Simulation summary

C15 Cr2Ti, +1.5% isotropic strain within the (001) plane by MACE-MPA-0 (machine-learned potential) (remark: without LO-TO splitting) → highest Γ-point phonon frequency 360 cm^-1
KMg4Sb3 (space group R-3m), +1% biaxial strain in the (0001) plane by r²SCAN (remark: without LO-TO splitting) → highest Γ-point phonon frequency 309 cm^-1
magnesium aluminate spinel, uniaxially strained by +2.4% along [111], zero transverse strain by r2SCAN+D3(BJ) (remark: without LO-TO splitting) → highest Γ-point phonon frequency 758 cm^-1; vs experiment: unstrained MgAl2O4 (cubic spinel, Fd-3m): highest zone-centre phonon = 782 cm⁻¹ (single crystal, Raman spectroscopy)
BInPSb (space group No. 160) by r²SCAN (remark: without LO-TO splitting) → highest Γ-point phonon frequency 731 cm^-1
Hf4Mn (space group No. 87), at the lattice parameters of Ta4Mn by r²SCAN (remark: without LO-TO splitting) → highest Γ-point phonon frequency 258 cm^-1
Al2Fe3Pb (space group No. 187) by GGA-PBEsol (remark: without LO-TO splitting) → highest Γ-point phonon frequency 356 cm^-1
Pb2SeTe (space group I-42d) by GGA-PBEsol (remark: without LO-TO splitting) → highest Γ-point phonon frequency 122 cm^-1
B2F8V (space group No. 12) by r2SCAN+D3(BJ) (remark: without LO-TO splitting) → highest Γ-point phonon frequency 1237 cm^-1
Ag2GeMgSe4 (space group No. 82), -0.8% strain applied along the [100] axis by r²SCAN (remark: without LO-TO splitting) → highest Γ-point phonon frequency 280 cm^-1
Al2Ga3InSb6 (space group No. 25) by r²SCAN (remark: without LO-TO splitting) → highest Γ-point phonon frequency 326 cm^-1
FMnSe (space group No. 156) by r2SCAN+rVV10 (remark: without LO-TO splitting) → highest Γ-point phonon frequency 313 cm^-1
AuGa2La3 (space group No. 123), -0.75% isotropic strain within the (001) plane by r²SCAN (remark: without LO-TO splitting) → highest Γ-point phonon frequency 135 cm^-1
CaSnSSe (space group Pmm2) by PET-MAD-S 1.6 (machine-learned potential) (remark: without LO-TO splitting) → highest Γ-point phonon frequency 187 cm^-1
LiNbOsPb (space group No. 216), at the lattice parameters of LiNbOsSn by DFT-LDA (remark: without LO-TO splitting) → highest Γ-point phonon frequency 403 cm^-1
Ca2Pt3Rh (space group No. 166) by GGA-PBEsol (remark: without LO-TO splitting) → highest Γ-point phonon frequency 245 cm^-1
CoFK2O2 (space group No. 164) by r²SCAN (remark: without LO-TO splitting) → highest Γ-point phonon frequency 569 cm^-1
B2BaRh3 (space group No. 191), (0001) biaxial strain, ε_∥ = +2%, ε_⊥ = 0 by r²SCAN (remark: without LO-TO splitting) → highest Γ-point phonon frequency 521 cm^-1
RuSi2 (space group I4/mcm) by r²SCAN (remark: without LO-TO splitting) → highest Γ-point phonon frequency 423 cm^-1
tricobalt nitride (space group No. 182), (11-20) biaxial strain, ε_∥ = -2.25%, ε_⊥ = 0 by PET-OMat-S (machine-learned potential) (remark: without LO-TO splitting) → highest Γ-point phonon frequency 596 cm^-1
Cs2F5Zn (space group No. 123), +2% isotropic strain within the (001) plane by GGA-PBEsol (remark: without LO-TO splitting) → highest Γ-point phonon frequency 444 cm^-1
ordered TiPtNiIn0.5Al0.5 (space group No. 115) by HSE (remark: without LO-TO splitting) → highest Γ-point phonon frequency 320 cm^-1
Al4As2NSb (space group No. 121), pressurized to 0.5 GPa by r²SCAN (remark: without LO-TO splitting) → highest Γ-point phonon frequency 587 cm^-1
GeRhY2 (space group No. 38) by HSE (remark: without LO-TO splitting) → highest Γ-point phonon frequency 208 cm^-1
Mg2N3P (space group No. 36) by r²SCAN (remark: without LO-TO splitting) → highest Γ-point phonon frequency 1007 cm^-1